Ag3 Bi1 O6 Tl2 (space group C2/m, no. 12), (100) biaxial strain, ε∥ = +1.6%, ε⊥ = 0 by hybrid DFT (HSE06) -> calculated min. direct gap 2.383 eV, ΔE vs. the undeformed cell 6.577 meV per atom, mean biaxial stress (tension positive) 3.735 GPa
Ge2 Nb1 O8 Y1 (space group I-4, no. 82) by hybrid DFT (HSE06) -> calculated min. direct gap 4.632 eV, hole effective mass mh* harmonically averaged over directions 1.546 mₑ
As2 Ca1 Mg2 O8 (space group P-3, no. 147), same cell size and shape as CaMg2P2O8 by DD-RSH-CAM -> calculated min. direct gap 8.847 eV
Cd1 Pb5 Se6 (space group C2/m, no. 12) by HISS+SOC -> calculated min. direct gap 0.794 eV
γ-GaSe (space group R3m), +1.5% shear strain between [11-20] and [1-100] by HISS -> calculated min. direct gap 2.283 eV; vs observed: unstrained GaSe (R3m): band gap = 2.0 eV
SrO (space group P63/mmc), on the lattice of BaO by DFT-PBEsol -> calculated min. direct gap 2.036 eV; vs observed: unstrained SrO (NaCl structure, Fm-3m): smallest direct gap = 5.79 eV (2 K, at X)
K2NiF4-type Ca2SiO4 (space group I4/mmm), +1.6% uniaxial strain along [110] by B3PW91 -> calculated min. direct gap 7.219 eV
β-magnesium pyrovanadate, -2% isotropic strain within the (010) plane by hybrid DFT (HSE06) -> calculated min. direct gap 4.318 eV
ZnO (space group P63mc), +1% biaxial strain in the (11-20) plane by r²SCAN0 -> calculated min. direct gap 3.420 eV, ΔE vs. the undeformed cell 1.576 meV per atom, mean biaxial stress (tension positive) 2.191 GPa; vs observed: unstrained ZnO (wurtzite, P63mc): band gap = 3.2 eV
C1 Ga2 S1 (space group I-42d, no. 122) by rSCAN -> calculated min. direct gap 2.096 eV
Au1 Bi3 Cu2 Sr6 (space group Immm, no. 71), same cell size and shape as Ca6Cu2AuBi3 by hybrid DFT (HSE06) -> calculated min. direct gap 0.514 eV
GST-124 (GeSb2Te4) (space group R3m, no. 160), -2% isotropic strain within the (0001) plane by hybrid DFT (HSE06) -> calculated min. direct gap 0.467 eV